PBE predicts that Mg substituting for Al in In2GaAlN4 [Pm] (1 in 4) has a calculated maximum bandgap in the neighbourhood of the Fermi energy of 0.683 eV and a calculated occupied-unoccupied gap of 0.000 eV. PBE predicts that a neutral germanium antisite on the silicon site (6-fold site) in rhombohedral Ge3Si3N8 [#166] (28-atom cell) has a calculated maximum bandgap in the neighbourhood of the Fermi energy of 1.714 eV and a calculated occupied-unoccupied gap of 1.714 eV. HSE06@PBE predicts that monoclinic SiGe [#8] has a calculated maximum bandgap in the neighbourhood of the Fermi energy of 1.216 eV and a calculated occupied-unoccupied gap of 1.216 eV. In experiments on Si0.5Ge0.5 (alloy, amorphous), the optical gap is 1.43 eV (film, hydrogenated a-Si,Ge:H, about 50 at.% Ge, magnetron sputtered, Tauc plot). PBE0 predicts that trigonal InGa2N3 [#156] has a calculated maximum bandgap in the neighbourhood of the Fermi energy of 2.459 eV and a calculated occupied-unoccupied gap of 2.459 eV. PBE gives a neutral missing strontium atom (6-fold site) in palmierite-type Sr3P2O8 (52-atom cell) a calculated maximum bandgap in the neighbourhood of the Fermi energy of 5.399 eV and a calculated occupied-unoccupied gap of 0.025 eV. LAK gives a neutral gallium antisite on the aluminum site in trigonal GaAlN2 [#156] (under -2% of biaxial strain in the (0001) plane, 36-atom cell) a calculated maximum bandgap in the neighbourhood of the Fermi energy of 3.807 eV and a calculated occupied-unoccupied gap of 3.807 eV. PBEsol predicts that substitutional yttrium on the calcium site in anhydrite (calcium sulphate) [#63] (16.7% Y) (remark: doubtful: the moment doesn't fit the electron count, so bands are partly filled on this k-mesh) has a calculated maximum bandgap in the neighbourhood of the Fermi energy of 5.894 eV and a calculated occupied-unoccupied gap of 0.000 eV. r2SCAN gives substitutional strontium on the potassium site in tetragonal potassium niobium oxide (1 in 8) a calculated maximum bandgap in the neighbourhood of the Fermi energy of 2.102 eV and a calculated occupied-unoccupied gap of 0.000 eV. r2SCAN predicts that substitutional tellurium on the iodine site in tetragonal AgO4I [#121] (under -1% of biaxial strain in the (001) plane (on the ordered crystal's own axes), 25% Te) (remark: doubtful) has a calculated maximum bandgap in the neighbourhood of the Fermi energy of 0.363 eV. In the lab, undoped AgO4I (I41/a) shows an optical gap of 1.69 eV (powder, direct, UV-vis diffuse reflectance). WC predicts that substitutional nitrogen on the oxygen site (site 5 of 5) in monoclinic silicon dioxide [#5] (1 in 24) has a calculated maximum bandgap in the neighbourhood of the Fermi energy of 4.332 eV and a calculated occupied-unoccupied gap of 0.644 eV. In experiments on undoped SiO2 (amorphous, fused silica), the band gap is 9.0 eV (298 K). LDA gives substitutional indium on the zirconium site in tetragonal zirconium dioxide [#137] (1 in 8) a calculated maximum bandgap in the neighbourhood of the Fermi energy of 3.829 eV and a calculated occupied-unoccupied gap of 0.000 eV. In the lab, undoped ZrO2 (tetragonal, P42/nmc) shows a band gap of 5.8 eV. PBEsol predicts that orthorhombic HZO [#65] has a calculated maximum bandgap in the neighbourhood of the Fermi energy of 3.551 eV and a calculated occupied-unoccupied gap of 3.551 eV. HSEsol predicts that 2H delafossite cuprous aluminate (under -2.4% of biaxial strain in the (0001) plane) has a calculated maximum bandgap in the neighbourhood of the Fermi energy of 3.408 eV and a calculated occupied-unoccupied gap of 3.408 eV. PBE+D3(BJ) gives triclinic Ga4SeS3 [#1] a calculated maximum bandgap in the neighbourhood of the Fermi energy of 1.226 eV and a calculated occupied-unoccupied gap of 1.226 eV. r2SCAN predicts that a neutral missing scandium atom in rhombohedral ScAlN2 [#166] (under +2% of biaxial strain in the (0001) plane ({111} on the underlying cubic axes), 32-atom cell) has a calculated maximum bandgap in the neighbourhood of the Fermi energy of 1.292 eV and a calculated occupied-unoccupied gap of 0.000 eV. optB88-vdW gives substitutional tungsten on the niobium site in orthorhombic TaNbO5 [#71] (1 in 4) a calculated maximum bandgap in the neighbourhood of the Fermi energy of 1.641 eV and a calculated occupied-unoccupied gap of 0.000 eV. PBE0 gives a neutral missing sulfur atom in orthorhombic Tl3NbS2Se2 [#42] (32-atom cell) (remark: doubtful) a calculated maximum bandgap in the neighbourhood of the Fermi energy of 1.837 eV. LDA gives a neutral missing tellurium atom in tetragonal Cd2TeS [#115] (32-atom cell) a calculated maximum bandgap in the neighbourhood of the Fermi energy of 0.862 eV and a calculated occupied-unoccupied gap of 0.862 eV. HSEsol gives trigonal Zn6S5Se [#156] a calculated maximum bandgap in the neighbourhood of the Fermi energy of 2.693 eV and a calculated occupied-unoccupied gap of 2.693 eV. HSE06@PBE predicts that 3R-silver gallium oxide has a calculated maximum bandgap in the neighbourhood of the Fermi energy of 1.909 eV and a calculated occupied-unoccupied gap of 1.909 eV. Experimentally, it has a band gap of 2.5 eV (3-layer polytype, powder, diffuse reflectance). LDA gives substitutional lanthanum on the barium site in B1 barium sulphide (12.5% La) a calculated maximum bandgap in the neighbourhood of the Fermi energy of 1.720 eV and a calculated occupied-unoccupied gap of 0.000 eV. Experiment gives undoped BaS (Fm-3m) a band gap of 3.78 eV. PBE+D3(BJ) predicts that substitutional oxygen on the nitrogen site (site 2 of 6) in trigonal AlInN2 [#156] (1 in 24) has a calculated maximum bandgap in the neighbourhood of the Fermi energy of 0.573 eV and a calculated occupied-unoccupied gap of 0.000 eV. In the lab, Al0.5In0.5N (alloy, wurtzite, P63mc) shows an optical gap of 2.56 eV (film, sputtered on sapphire, degenerate n-type 10^20-10^21 cm-3, Burstein-Moss shifted). r2SCAN predicts that a neutral missing sulfur atom (next to 3 W) in trigonal WMoS2Se2 [#156] (under -1.5% of biaxial strain in the (0001) plane, 24-atom cell) has a calculated maximum bandgap in the neighbourhood of the Fermi energy of 0.722 eV and a calculated occupied-unoccupied gap of 0.722 eV. In experiments on WMoS2Se2 (alloy, P63/mmc), the optical gap is 1.74 eV (nanostructure, UV-Vis absorbance). PBE gives wurtzite CdTe [P63mc] a calculated maximum bandgap in the neighbourhood of the Fermi energy of 0.614 eV and a calculated occupied-unoccupied gap of 0.614 eV. In experiments on CdTe (P63mc), the band gap is 1.47 eV (film, UV-Vis absorption).